DFT results

| formula | space group | case | functional | remark | volume [Å³ per atom] | measured |
|---|---|---|---|---|---|---|
| chalcopyrite copper aluminum diselenide | - | uniaxial strain ∥ [110]: +0.75% | PBEsol | - | 21.3 | unstrained CuAlSe2 (I-42d): volume = 21.54 Å³/atom (diffraction) |
| Cd3ZnSeTe3 | R3m | ε_biax = -1.5% in the (10-10) plane | optB88-vdW | - | 32.8 | - |
| SnZrCl6 | R-3 | uniaxial strain ∥ [0001]: +1.6% | LDA | - | 25.4 | - |
| BaEu3Zn2 | P4mm | - | PBEsol | - | 31.3 | - |
| Ta2Co2Ir3Rh | Fmmm | - | HSE12 | - | 13.6 | - |
| MgCd2ZnS4 | Pm | - | SevenNet-0 (machine-learned potential) | - | 23.9 | - |
| WMo2S4Te2 | Cm | uniaxial strain ∥ [010]: -1% | r2SCAN+D3(BJ) | - | 20.4 | - |
| LiGaSeS | I212121 | - | rSCAN | - | 21.5 | - |
| TiZrCu2 | P4mm | - | LDA | - | 14.8 | - |
| ZnHg3Se2Te2 | Cmm2 | - | vdW-DF3-opt1 | - | 30.4 | - |
| BeAg2Br4 | I-42m | - | GFN1-xTB (tight binding) | - | 31.1 | - |
| Ca4LaYSe6 | C2/m | - | HSE06 | - | 25.9 | - |
| Cu3In | Pm-3m | - | OFR2 | - | 13.6 | - |
| FeGaGe | P4/nmm | - | HISS | - | 13.8 | - |
| NiAg2Si | I-4m2 | - | PET-OMat-S (machine-learned potential) | - | 14.8 | - |
| Sc3GeSe2 | Immm | +1.5% uniaxial strain along [100] | LDA | - | 19.4 | - |
| Si3P4 | Fd-3m | - | HISS | - | 16.7 | - |
| CsZnBiF6 | P312 | - | AM05 | - | 21.3 | - |
| NbWRu6Si4 | I4/mmm | uniaxial strain ∥ [001]: +1% | PBEsol | - | 13.2 | - |
| La6Sb3Se2S | C2/m | +3% uniaxial strain along [010] | HSE06 | - | 31.9 | - |
| rock-salt magnesium selenide | Fm-3m | pressure: 6 GPa | WC | - | 18.8 | - |
| KLuTe2 | R-3m | - | r²SCAN | - | 34.5 | - |
| Cd3HgMn2Te6 | P3m1 | - | WC | not the ground state | 32.7 | - |
| CuSbSe | Pmn21 | - | rev-vdW-DF2 | - | 21.5 | - |